Computed values

Ti₄C₃N (Pm3̄m) by BEEF-vdW → volume 10.0 A^3/atom
KTlCl₄ (I4₁/a) by r²SCAN+rVV10 → volume 29.5 A^3/atom [lab value: volume = 30.33 Å³/atom (diffraction)]
ZrGa2-type TiAl₂ by HSE06 → volume 15.7 A^3/atom [lab value: volume = 16.09 Å³/atom (diffraction)]
AlBN₂ (P3m1), at a pressure of 10 GPa by PBEsol → volume 7.9 A^3/atom
ZnHfO₃ (R3̄) by LAK → volume 11.8 A^3/atom
Co₄AlIn₂Ge (Pmmm), +4.5% (001) biaxial strain by CHGNet 0.3.0 (machine-learned potential) → volume 14.2 A^3/atom
Co₃Ag₂Ru₃ (P3m1) by HSE06 (remark: not the ground state; doubtful) → volume 14.1 A^3/atom
In5GaS8 (I-4), -2% uniaxial strain along [110] by HSE06 (remark: doubtful: this method may have relaxed the cell to another structure than the given one) → volume 23.3 A^3/atom
ScNi₄Zn (F4̄3m) by N12 → volume 12.4 A^3/atom
LaPt₃ (Pm3̄m) by HSE06 → volume 18.6 A^3/atom [lab value: volume = 16.91 Å³/atom (diffraction)]
ordered BaGa₂Se₁.₅S₀.₅Te₂ (Pm) by PBEsol → volume 31.1 A^3/atom
antifluorite Na2S (Fm-3m) by PET-OMAD-S (machine-learned potential) → volume 23.0 A^3/atom [lab value: volume = 23.39 Å³/atom (diffraction)]
Sc₂Cd (Cmcm) by SOGGA → volume 21.8 A^3/atom
Pt₂PdAl (P4/mbm) by PBEsol → volume 14.6 A^3/atom
CdZn₅S₄Se₂ (P3m1) by r2SCAN → volume 21.5 A^3/atom
ordered Rb₀.₆Li₀.₄I (Immm) by LDA → volume 33.9 A^3/atom
ordered SrLaAgSe₀.₅S₂.₅ (Cm) by PBEsol → volume 24.6 A^3/atom
LiScC (F4̄3m), uniaxially strained by -1% along [111] by SCAN → volume 12.4 A^3/atom
BaPdZn₂ (R3̄m) by PBEsol → volume 23.3 A^3/atom
VTaGe4 (C2/m) by HSE06 → volume 15.2 A^3/atom
ZnWN2 (P63mc) by rev-vdW-DF2 → volume 10.7 A^3/atom
AgAuAl2O4 (P-6m2) by r2SCAN → volume 11.1 A^3/atom
high-pressure clinoenstatite (MgSiO₃), -2.25% (001) biaxial strain by rigid-ion Morse (force field) (remark: doubtful: the cell's symmetry or starting geometry may have kept it from a lower structure) → volume 10.4 A^3/atom [lab value: unstrained MgSiO3 (Pbca): volume = 10.40 Å³/atom (diffraction)]
W2NbMo5 (C2/m) by MACE-MPA-0 (machine-learned potential) → volume 16.1 A^3/atom